| compound | symmetry | system | functional | remark | calculated energy gap [eV] | expt. |
|---|---|---|---|---|---|---|
| BaAgAuF6 | C2 | - | hybrid DFT (HSE06) | doubtful: this method may have relaxed the cell to another structure than the given one | 2.6 | - |
| I8BrCl3 | P1 | - | DD-r2SCANH | - | 2.6 | - |
| orthorhombic As1 B2 P1 | Pmc21 | +2.4% (001) biaxial strain | rSCAN | - | 0.9 | - |
| orthorhombic Pb4 Se5 Sr1 | Immm | - | hybrid DFT (HSE06) | - | 1.4 | - |
| layered LiNbO2 | - | [11-20] axis strained uniaxially by -3% | DFT (r2SCAN) | - | 1.7 | - |
| orthorhombic Ge2 Si5 Sn1 | Pmm2 | -1.2% (100) biaxial strain | hybrid DFT (HSE06) | - | 0.7 | - |
| löllingite (FeAs2) | - | - | MN12-SX | - | 1.6 | band gap 0.22 eV (298 K) |
| cubic Ga4 P3 Sb1 | P-43m | - | hybrid DFT (HSE06) | - | 1.1 | - |
| tetragonal Au2 Ba1 In1 Zn1 | I-4m2 | - | r2SCAN+SOC | - | 0.0 | - |
| tetragonal H1 In1 O3 Sr2 | I4mm | - | hybrid DFT (HSE06) | - | 4.0 | - |
| monoclinic Ba4 Ge1 Si1 Te8 | Pm | - | hybrid DFT (HSE06) | - | 1.4 | - |
| Sr4Cl3FAt4 | I-42m | - | r2SCAN+rVV10+SOC | - | 3.0 | - |
| NiAs-type ScTe | P63/mmc | [11-20] axis strained uniaxially by +1.5% | DFT (r2SCAN) | - | 0.0 | - |
| monoclinic Nb1 Pt1 | P2/m | keeping the NbCu lattice | HISS | - | 0.0 | unstrained Nb1 Pt1 (phase not stated): band gap 0 eV (a metal, no gap) |
| alpha-cristobalite GeO2 | P41212 | - | hybrid DFT (HSE06) | - | 5.5 | GeO2 (rutile, P42/mnm): band gap 4.68 eV (10 K, optical absorption) |
| delafossite ScCuO2 | R-3m | [0001] axis strained by -3.6%, remaining dimensions unchanged | hybrid DFT (HSE06) | - | 3.6 | unstrained ScCuO2 (3-layer polytype, R-3m): optical gap 3.88 eV (powder, UV-vis absorption spectra) |
| cubic Al1 Cu2 Ru1 | F-43m | - | HSE12s | - | 0.0 | - |
| KAgCl2 | C2/m | - | PBEsol+D3(BJ) | - | 3.7 | - |
| cubic Al1 Co1 Li1 V1 | F-43m | +2.4% biaxial (001) strain at constant perpendicular cell length | B1WC | - | 0.9 | - |
| monoclinic Bi1 O8 Sb3 | C2 | +3% biaxial (001) strain at constant perpendicular cell length | hybrid DFT (HSE06) | - | 3.4 | - |
| orthorhombic Co2 Ni3 Rh1 Zn6 | Immm | - | DFT-PBEsol | - | 0.0 | - |
| orthorhombic Al4 Cd1 Ru3 | Pmmm | - | hybrid DFT (HSE06) | - | 0.0 | - |
| trigonal Cd1 Mg1 O3 Zn1 | P3m1 | under an applied pressure of 5 GPa | PBEsol0 | - | 2.6 | - |
| SrGeP2 | I-42d | - | DFT-PBEsol | - | 0.5 | - |
| cubic Fe3 Ge1 | Pm-3m | [111] axis strained uniaxially by -3% | BEEF-vdW | - | 0.0 | - |
| orthorhombic Cu1 P1 S1 | Pmn21 | - | HSEsol | - | 0.0 | - |
| tetragonal Ga2 Mg1 Te4 | I-4 | - | revPBE0 | - | 3.0 | - |
| RbSrCO3F | P-6m2 | -1% biaxial strain in the (10-10) plane | M06-SX | - | 6.2 | - |
| 4H-GaSe | - | [11-20] axis strained by +2%, remaining dimensions unchanged | RS-DDH | - | 1.7 | GaSe (P63mc): band gap 3.5 eV (film, 1 layer, 77 K, scanning tunnelling spectroscopy) |
| wurtzite BP | - | - | MVS | - | 1.1 | BP (zinc blende, F-43m): band gap 2.0 eV |
| cubic Al1 Ga1 V6 | Pm-3 | - | hybrid DFT (HSE06) | - | 0.0 | - |
| monoclinic Al1 Sn1 Ti4 | C2/m | - | hybrid DFT (HSE06) | - | 0.0 | - |